crystal & symmetry & system & functional & remark & result & experiment \\
\hline
Co4N & Pm-3m & -1% uniaxial strain along [001] & PBEsol & - & density 8.437 g/cm³; mean distance to the nearest neighbour 1.979 Å; shortest distance from N to its first shell of neighbours 1.816 Å; longest distance from N to its first shell of neighbours 1.839 Å; mean transverse strain 0.249 % & - \\
HfZrTaSe6 & R3 & - & optB88-vdW & - & density of states within about 0.2 eV of the Fermi level 0.434 states/eV per atom & - \\
V9Re4 & R-3m & - & PBEsol & without LO-TO splitting & highest zone-center phonon 439 cm⁻¹ & - \\
MoSn2S4Se2 & P-3m1 & - & PBEsol+DMFT & - & calculated band gap 0.0 eV & - \\
Sc5HfN5 & C2/m & at 9 GPa & PBEsol & - & density of states within about 0.4 eV of the Fermi level 0.268 states/eV per atom & - \\
rock-salt cadmium sulfide & Fm-3m & under 5 GPa pressure & PBEsol & - & volume 19 Å³ per atom & CdS (F-43m) at ambient pressure: volume 24.81 Å³/atom (diffraction) \\
CsRb2CdF5 & Immm & (100) in-plane biaxial strain of -2.25% & PBEsol & - & electron effective mass 0.49 electron masses & - \\
TiCoCu & I4mm & (001) in-plane biaxial strain of +1.6% & PBEsol & - & strain normal to the (001) plane -1.612 % & - \\